Computed values

LDA run on YIn₅N₆ [P-3m1] finished: mean electron mass = 0.09 m_e
PBEsol run on CoNiAl₃ [R3m] finished: lattice constant a = 2.727 Å, lattice constant c = 30.90 Å, density = 4.969 g/cm³, mean distance to the nearest neighbour = 2.487 Å, shortest distance from Co to its first shell of neighbours = 2.427 Å, longest distance from Co to its first shell of neighbours = 2.727 Å
PBE run on InGaAlAs3 [P3m1] finished: elastic constant C44 = 29.59 GPa, Poisson's ratio (Hill average) = 0.258, Vickers hardness (empirical estimate) = 4.937 GPa, longitudinal speed of sound in a polycrystal = 4.608 km/s, transverse speed of sound in a polycrystal = 2.631 km/s, elastic Debye temperature = 295.5 K
PBEsol run on SrSnO₃ [I4/mcm], constrained to the SrTiO₃ lattice finished: mean distance to the nearest neighbour = 2.071 Å, mean distance from the Sn site to its 6 nearest neighbours = 1.981 Å
PBEsol run on Ba2NbZrO6 [P4/mmm] finished: lowest optical phonon at the zone centre (negative if imaginary) = 82.46 cm⁻¹
PBE run on Na₂Be₃S₄ [P-6m2], ε_biax = +2.4% in the (0001) plane, all other strains zero finished: energy relative to the unstrained cell = 11.70 meV/atom, mean in-plane stress, positive in tension = 3.629 GPa
rev-vdW-DF2 run on alpha-AuO₂F₆, at 8 gigapascals finished: volume = 10.8 Å³/atom; vs experiment: AuO2F6 (P-1) at ambient pressure: volume 13.06 Å³/atom (diffraction)
PET-OMAD-S (machine-learned potential) run on Ba₂InVO₆ [P4/mmm] finished: lowest optical phonon at the zone centre (negative if imaginary) = -420.6 cm⁻¹
GFN1-xTB (tight binding) run on cubic AlP, biaxially strained by +2.4% in the (110) plane finished: lowest optical phonon at the zone centre (negative if imaginary) = 335.5 cm⁻¹
r2SCAN run on LaYIn₂O₆ [P4/mmm] finished: density = 6.598 g/cm³, mean distance to the nearest neighbour = 2.221 Å, lattice constant a = 4.115 Å, lattice constant c = 8.227 Å, mean distance from the In site to its 6 nearest neighbours = 2.057 Å
r2SCAN+D3(BJ) run on Sc₂F₃Br₃ [R3] finished: mean electronic relative permittivity = 3.104, long-wavelength refractive index (mean over directions) = 1.762, birefringence (extraordinary less ordinary index) = -0.260
PET-OMat-S (machine-learned potential) run on SnGeSb₄Se₈ [Cm], biaxially strained by -1.5% in the (010) plane finished: energy relative to the unstrained cell = 2.276 meV/atom, mean in-plane stress, positive in tension = -0.882 GPa
PET-OMAD-S (machine-learned potential) run on HfNbCSi [R3m] finished: shear modulus (Hill average) = 57.18 GPa, Young's modulus (Hill average) = 154.1 GPa, elastic constant C11 = 257.4 GPa, elastic constant C12 = 111.7 GPa, elastic constant C13 = 127.3 GPa, elastic constant C33 = 269.9 GPa
PET-OMat-S (machine-learned potential) run on In₃P₂As [I-4m2] finished: volume = 27.5 Å³/atom
PBEsol run on In₂AlAs₃ [Pm] finished: energy of formation = -0.26 eV/atom
GFN1-xTB (tight binding) run on GaP [R-3m] finished: transverse speed of sound in a polycrystal = 3.073 km/s, elastic Debye temperature = 354.9 K; vs experiment: GaP (F-43m): transverse speed of sound 3.75 km/s, Debye temperature 446 K (300 K)